First-principles data

compound, space group, case, theory, result, observed
Pb2SnTiO6, "R3m, #160", -, DFT (PBE), volume 13.5 Å³ per atom, -
rock salt LaP, "Fm-3m, #225", -, DFT (PBE), volume 27.7 Å³ per atom, volume 27.18 Å³/atom (diffraction)
GdCl3, P63/m, +1% uniaxial strain along [0001], DFT (PBEsol), magnetic moment 1.75 μB per atom, unstrained GdCl3 (P63/m): saturation moment per atom 1.75 μB
ZrTi2N3, "Immm, #71", "+1% equibiaxial strain in (010), other strain components zero", PET-OMat-S (machine-learned potential), "energy relative to the unstrained cell 3.723 meV/atom; mean in-plane stress, positive in tension 5.521 GPa", -